Simulation summary

Fe0.733Ta0.267B [Cmcm, orthorhombic], random substitutional alloy by r²SCAN => atomic volume 9.2 A^3/atom
Ca0.75Y0.25Mo6S8 [R-3], random alloy by r²SCAN => atomic volume 18.6 A^3/atom
1T-SnSe2 by r²SCAN+rVV10 => atomic volume 26.3 A^3/atom [measured: volume = 25.64 Å³/atom (diffraction)]
Mg0.938Zn0.062O [Fm-3m], random alloy by r²SCAN => atomic volume 9.3 A^3/atom
triclinic Ba1 O16 Ti8 [P-1, triclinic] by r²SCAN+U => atomic volume 12.3 A^3/atom
BaZr0.095Ti0.905O3 [Pm-3m, cubic], random substitutional alloy by r²SCAN (remark: The cell didn't keep the structure that is given, since the atoms of one kind of site moved 0.13 Å together, so its values are those of a distorted form) => atomic volume 13.2 A^3/atom
Co2Mn0.25Ti0.75Sn [Fm-3m, cubic], random substitutional alloy by r²SCAN => atomic volume 13.7 A^3/atom
monoclinic Cu1 Ni2 O8 P2 [P21/c, monoclinic] by r²SCAN+U => atomic volume 10.9 A^3/atom